DFT results

[DFT (PBEsol)] AgCl₆GeK [F4̄3m]: volume = 23 Å³/atom
[r2SCAN meta-GGA] SSr₃Te₂ [P3̄m1]: volume = 34 Å³/atom
[SevenNet-l3i5 (machine-learned potential)] MnAl (manganese aluminum) [Pm3̄m], biaxial ε∥ = +2%, (111) plane: volume = 13 Å³/atom
[SCAN+rVV10] CoZr₂ [I4/mcm]: volume = 18 Å³/atom; vs measured: volume 18.62 Å³/atom (diffraction)